| Compound | Symmetry | Case | Theory | Remark | Theoretical energy gap [eV] | experimental value |
|---|---|---|---|---|---|---|
| fluorite hafnium oxide | - | - | DFT-r2SCAN | - | 3.98 | HfO2 (phase not stated): band gap 5.5 eV |
| ScMn2BiO6 | R3 | - | DFT-PBE | doubtful: the gap is so narrow that the bands may be crossed or inverted | 0.07 | - |
| wurtzite aluminum phosphide | P6_3mc | - | HSE06@PBE | - | 2.69 | AlP (F-43m): band gap 2.45 eV (300 K, indirect absorption edge) |
| AlSc2N3 | I4/mmm | - | AM05 | doubtful: the gap is so narrow that the bands may be crossed or inverted | 0.14 | - |
| CuNiCo2 | Pmm2 | ε_biax = -1.2% in the (001) plane | DFT-r2SCAN | - | 0.00 | - |
| TiBaO2S | Pmm2 | -2.4% biaxial strain in (010), no Poisson relaxation | DFT (LDA) | - | 1.34 | - |
| Zn4CdMgO6 | P3m1 | ε = +1.5% along [1-100], all other strain components zero | HSE06@PBE | - | 1.79 | - |
| Cd3S2Se | Cm | -0.75% biaxial strain in the (100) plane | HSE06@PBE | - | 1.77 | - |